We ran DFT (PBEsol) on ZnN6 (C2) (-0.8% biaxial strain in the (001) plane) and found that its static relative permittivity is 5.

Experimentally, Bi2O3 (P-421c) has a volume of 16.91 Å³/atom (diffraction). We ran DFT (PBEsol) on HP-Bi₂O₃ (P31c) and found that its volume per atom is 15 A^3/atom.

When F6 Si1 Sr1 (Fm3̄m) is calculated with DFT (PBEsol) (remark: without LO-TO splitting), the highest-frequency Γ mode without LO–TO splitting is 708 cm-1.

When C2 N4 V3 Zr3 (P3m1) is calculated with MACE-MPA-0 (machine-learned potential), the incompressibility is 244 GPa.